Calculated properties

CdHg3STe3 (Amm2), -0.8% biaxial strain in the (001) plane by HISS -> calculated band gap 0.5 eV
Sn5S4Se (I4/mmm) by DFT-HSE06 (remark: doubtful: the gap is so narrow that the bands may be crossed or inverted) -> calculated band gap 0.0 eV [expt.: SnS0.8Se0.2 (alloy, orthorhombic, Pnma): smallest direct gap 1.2 eV (film, UV-Vis transmission)]
IrPt2Fe intermetallic (Pmmm) by DFT-HSE06 (remark: not the ground state) -> calculated band gap 0.0 eV
wurtzite ZnTe (P63mc) by DFT-HSE06 -> calculated band gap 2.2 eV [expt.: ZnTe (P63mc): band gap 2.3 eV (nanostructure, micro-photoluminescence of single nanowires at room temperature)]
LaCuGe2Si (I4mm) by DFT-HSE06 -> calculated band gap 0.0 eV
Mg2HgZn2Se5 (R3m), on the lattice of Mg2HgZn2S5 by DFT-HSE06 -> calculated band gap 1.9 eV
lead iridium rhodium nitride Pb2IrRhN2 (Pmmm) by rMS-RPBEl -> calculated band gap 0.0 eV
Zr2VAl3 intermetallic (R-3m), +2.4% axial strain in the [0001] direction by PBEsol+DMFT -> calculated band gap 0.0 eV
B1 NaF, (111) in-plane biaxial strain of +1.5% by HSEsol -> calculated band gap 8.4 eV [expt.: unstrained NaF (NaCl structure, Fm-3m): band gap 11.6 eV]
zirconium molybdenum carbide ZrMo2C (Cmmm), at the lattice parameters of ZrTa2C by DFT-HSE06 -> calculated band gap 0.0 eV
Pb4CoCuAg2N2 (I4/mmm) by DFT-HSE06 -> calculated band gap 0.0 eV
BeCd3Te3S (Cm), at the lattice parameters of BeZn3Te3S by B3LYP -> calculated band gap 2.6 eV
Ti3Co intermetallic (Immm), [100], [001] shear strain component = +4.5% by WC -> calculated band gap 0.0 eV [expt.: unstrained Ti3Co (phase not stated): band gap 0 eV (a metal, no gap)]
chalcopyrite CuBSe2, +3% axial strain along [110] at fixed cross-section by rVV10 -> calculated band gap 1.4 eV
WTiSe3Te (P3m1), (0001) in-plane biaxial strain of -3% by r2SCAN+D3(BJ) -> calculated band gap 0.0 eV
Cu2InAlSe3S (P1) by HISS -> calculated band gap 2.2 eV
palladium silver gold oxide Pd3Ag2AuO6 (P2/m) by HISS -> calculated band gap 0.0 eV
GaAl7N4Sb4 (R3m) by r2SCAN+D3(BJ)-ATM -> calculated band gap 0.0 eV
Bi2InSbTe6 (Cm) by B3LYP -> calculated band gap 1.0 eV
cadmium tin sulfide CdSnS2 (P4/mmm), at the lattice parameters of CdPbS2 by DFT-HSE06 -> calculated band gap 0.0 eV
calcium iron lead oxide Ca3Fe2PbO9 (P-3m1) by DFT-HSE06 -> calculated band gap 0.0 eV
GeSe2 (I-42d), (110) in-plane biaxial strain of +1.5% by DFT-r2SCAN -> calculated band gap 2.0 eV [expt.: unstrained GeSe2 (amorphous): optical gap 2.2 eV (optical absorption)]
zirconium zinc nitride Zr2ZnN (Cmcm) by HISS -> calculated band gap 0.0 eV
NaAgHgGeSSe3 (P1) by HSE12 -> calculated band gap 1.6 eV
B2NP (Pmc2_1), (001) in-plane biaxial strain of +2.4% by DFT-HSE06 -> calculated band gap 1.9 eV
Pb3Sn3Se2S4 (P1) by DFT-HSE06 -> calculated band gap 0.8 eV
Hf5Al2 intermetallic (C2/m), at 6 GPa by DFT-HSE06 -> calculated band gap 0.0 eV
MoWO6 (P4/n) by DFT-r2SCAN -> calculated band gap 1.2 eV
calcium lead tin telluride CaPb2SnTe4 (P2/m), -1.2% axial strain in the [001] direction by DFT-PBEsol -> calculated band gap 0.5 eV
In2Al3P3As2 (R3m) by HISS -> calculated band gap 1.8 eV
ZnCd4SSe4 (Imm2), [100], [010] shear strain component = +4.5% by DFT-HSE06 -> calculated band gap 1.6 eV
LiZrPtIn (F-43m) by DD-PBE0 -> calculated band gap 1.3 eV